Crystal, Space group, Case, Theory, Remark, Volume [A^3/atom], measured
L12 Pt3Ti, -, -, r2SCAN, -, 15.1, volume 14.80 Å³/atom (diffraction)
ZnHg3SSeTe2, Cm, -, AM05, -, 29.3, -
tetragonal Ag2 Ca1 Mg2, "I4/mmm, No. 139", "(100) biaxial strain, ε = +2%", PET-OMat-S (machine-learned potential), -, 23.8, -
MgBeCd4Se2Te4, C2, +1% uniaxial strain along [010], PBEsol, -, 29.5, -
tetragonal C1 Si4, "I-4m2, No. 119", -, PET-OMat-S (machine-learned potential), -, 15.9, -
cubic Li1 Na1 Se1, "F-43m, No. 216", -, HSE06, -, 22.3, -
tetragonal Al3 Co6 Cu1 W2, "I4mm, No. 107", -, HSE12s, -, 11.5, -
cubic Cu6 Se8 Sn1 W1, "F-43m, No. 216", -, PBEsol, -, 21.9, -
tetragonal Ba2 Se3, "I4_1md, No. 109", -, r2SCAN, -, 32.5, -
rhombohedral Li1 Lu1 S1 Te1, "R-3m, No. 166", -, PBEsol, -, 23.3, -
trigonal Al3 As6 Ga2 In1, "P3m1, No. 156", -, GFN1-xTB (tight binding), -, 22.9, -
rhombohedral silver fulminate (AgNCO), -, under an applied pressure of 8 GPa, PBEsol, -, 13.3, AgNCO (R-3) at ambient pressure: volume 16.27 Å³/atom (diffraction)
tetragonal Mn1 Ni1 Rh1 Ta1, "I-4m2, No. 119", -, MACE-MPA-0 (machine-learned potential), not the ground state, 14.0, -
CsSrCO3F, P-6m2, -, r2SCAN, -, 17.7, -
Ru3RhAl4, Pmmm, -, OFR2, -, 13.2, -
Fr2CsBiH2F4, I4/mmm, -, r2SCAN, -, 25.9, -
In3Al3N5Sb, Cm, -, PBEsol, -, 14.9, -
hexagonal C1 Sb1 Ti2, "P6_3/mmc, No. 194", -, r²SCAN+SOC, -, 14.9, -
tetragonal La1 Si1 Zn3, "P4mm, No. 99", -, PBEsol, -, 18.2, -
cubic Au7 Ni1, "Fm-3m, No. 225", -, PET-OMat-S (machine-learned potential), -, 17.1, -
hexagonal In2 La1 Ni4 Sc1, "P-6m2, No. 187", -, GAM, -, 18.5, -
Ca3GeS4, Pmm2, -, HSE06, -, 22.7, -
Zr2Ti2GeSi, P4mm, -, AM05, -, 17.4, -
orthorhombic Be1 Mg3 Se2 Te2, "Pmm2, No. 25", -, r2SCAN, -, 27.2, -
cubic Hf1 Mo1 Ta1 W1, "F-43m, No. 216", -, MS2, -, 17.0, -
trigonal Pt2 Se6 Sn1, "P-3m1, No. 164", under an applied pressure of 8 GPa, rVV10, -, 20.7, -
monoclinic Al4 As5 Ga1, "Cm, No. 8", -, r2SCAN, -, 22.9, -
cubic F6 K2 Na1 Zn1, "Fm-3m, No. 225", -, rMS-RPBEl, -, 15.8, -
tetragonal Ge1 Hf2, "I4/mcm, No. 140", -, PET-OMat-S (machine-learned potential), -, 19.4, -
monoclinic Ca2 N2 S1, "C2/c, No. 15", "ε_[010] = +0.8%, uniaxial", PBEsol, -, 16.9, -
rhombohedral Cd1 Mg1 S4 Zn2, "R3m, No. 160", -, r2SCAN, -, 21.7, -
tetragonal Br1 La3 O4, "P4/mmm, No. 123", -, SG4, -, 19.4, -